In₃Al₂N₅ (R3m, rhombohedral) by PET-OMat-S (machine-learned potential) → ΔEf -0.4 eV per atom
Pd₂Ag₇Cu₃Sn₄ (Pm, monoclinic), -2.4% uniaxial strain parallel to [001] by DFT-PBEsol → theoretical VBM–CBM gap 0.0 eV
Ga5AlN4P2 (Cm), +2% biaxial strain in the (001) plane by MS2 → volume per atom 14 Å3/atom
ditantalum pentoxide (Pmmn, orthorhombic) by PET-OMAD-S (machine-learned potential) (remark: doubtful) → volume per atom 14 Å3/atom; vs experiment: Ta2O5 (Pmmm): volume 12.73 Å³/atom (diffraction)
Fe₅Co₆Pt₂Ni (P4mm, tetragonal) by DFT-PBEsol → volume per atom 12 Å3/atom
Ta₂Nb₂As₄SbP₃ (Cm, monoclinic), -1.5% (010) biaxial strain, out-of-plane dimension fixed by DFT-PBEsol → strain-induced change in total energy 10.32 meV per atom, half-trace of the in-plane stress tensor (compression negative) -6.341 GPa
Mg5ZnO6 (C2/m), -1.5% biaxial strain in the (010) plane by SevenNet-l3i5 (machine-learned potential) → volume per atom 10 Å3/atom
LiSr₄Mg (I422, tetragonal), (100) biaxial strain, ε = +1.5% by DFT-PBEsol → unit-cell edge length c 7.039 Å, density 2.453 g cm⁻³, avg. NN distance rNN 3.596 Å, shortest center-to-vertex distance in the Sr coordination polyhedron 3.634 Å, d_max from Sr to its first coordination shell 4.588 Å, out-of-plane strain normal to (100) -1.866 %